Simulation summary

crystal, space group, case, theory, remark, result, lab value
2H-ZnS, -, -, PBE, -, theoretical smallest direct gap 2.284 eV, "band gap = 3.91 eV (2H, 2 K, gap at Gamma)"
CaF2, "P42/mnm, tetragonal", -, PBE+D3(BJ), doubtful: it includes the strain energy of another functional's geometry, formation enthalpy -3.94 eV atom⁻¹, "CaF2 (fluorite, Fm-3m): formation enthalpy = -1219.6 kJ/mol, or -4.2134 eV/atom (298.15 K)"
RuIr2Co3, P3m1, -, MACE-MPA-0 (machine-learned potential), -, frequency of the lowest Γ-point optical mode (negative values denote imaginary frequencies) 70.84 cm-1, -
SnGe4SeTe4, "Cm, monoclinic", "(100) in-plane biaxial strain of -3%, no out-of-plane cell relaxation", r²SCAN+rVV10, doubtful, total energy per atom referenced to zero strain 14.93 meV/atom, -
CoNiCu, "P3m1, trigonal", -, PBEsol, -, magnetization M 0.69 μB per atom, -
NiRhCo2, "R-3m, rhombohedral", -, MACE-MPA-0 (machine-learned potential), -, incompressibility 204 GPa, -
InGaAl2O6, "R3, rhombohedral", under biaxial strain of -1.6% in the (0001) plane, LDA, -, electron effective mass m* 0.29 m_0, -
WRu4Ir, "Amm2, orthorhombic", -1.2% strain applied along the [100] axis, PBEsol, -, unit-cell parameter a 4.258 angstrom; b-axis lattice constant 2.734 angstrom; lattice constant c 14.17 angstrom; ρ 15.71 g/cc; nearest-neighbor distance averaged over all atoms 2.641 angstrom; shortest W nearest-neighbour distance 2.633 angstrom, -
CoCu2, "P-3m1, trigonal", at 4 GPa, optB88-vdW, -, magnetization M 0.46 μB per atom, -
zinc-blende InP, F-43m, -, Vashishta (force field), -, cell volume per atom 25.3 A^3/atom, volume = 25.41 Å³/atom (diffraction)
CaZrO3, "P4mm, tetragonal", -, PBE, -, formation enthalpy -3.16 eV atom⁻¹, "CaZrO3 (Pnma): formation enthalpy = -1766.9 kJ/mol, or -3.6625 eV/atom (298 K)"
TiRuO4, "P-421m, tetragonal", -0.5% strain applied along the [001] axis, PBE, -, electronic density of states near the Fermi level (within about 0.4 eV) 0.520 states/eV per atom; total energy per atom referenced to zero strain 0.162 meV/atom; σ_uniaxial (tensile > 0) -0.885 GPa, -
Ti2Si3C5, "P3m1, trigonal", +0.5% strain applied along the [0001] axis, HSE06, -, theoretical smallest direct gap 2.067 eV, -
NbGeO4, Cmmm, -, PBE, -, incompressibility 208 GPa, -
Pd3Bi2Se2, C2/m, -, PBEsol, -, electronic density of states near the Fermi level (within about 0.4 eV) 0.338 states/eV per atom, -
In2GaSb3, I-4m2, -, PET-OMAD-S (machine-learned potential), -, cell volume per atom 32.5 A^3/atom, -
Cs3Cl2Br, "P-6m2, hexagonal", -, PBE+D3, -, electron effective mass m* 0.42 m_0, -
NaAsNBr, "R3m, rhombohedral", -, PET-MAD-S 1.6 (machine-learned potential), -, formation enthalpy -0.22 eV atom⁻¹, -
Cd2SeTe, "Pmn21, orthorhombic", shear strain of +6.75% between the [001] and [100] directions, PBEsol, -, theoretical smallest direct gap 0.291 eV, -
CaSn3O4, -, "nanosheet, isotropic in-plane strain of +3%", r2SCAN, doubtful, ionisation energy 5.26 eV, -
Ta2Nb4AsP5, "Imm2, orthorhombic", under biaxial strain of -1.5% in the (001) plane, PET-OMAD-S (machine-learned potential), -, total energy per atom referenced to zero strain 7.114 meV/atom; mean in-plane stress σ_∥ (positive = tensile) -4.898 GPa, -
SnSb2Se2Te2, "R-3m, rhombohedral", -, PET-OMat-S (machine-learned potential), -, G_VRH 16.48 GPa; E_VRH 44.29 GPa; C11 67.31 GPa; C12 36.39 GPa; C13 37.10 GPa; C33 68.98 GPa, -
Ba2TiSnO6, "Fm-3m, cubic", at 8 GPa, PBEsol, -, theoretical smallest direct gap 3.274 eV, -
InYAl2N4, P-42m, -, RPBE, -, cell volume per atom 13.9 A^3/atom, -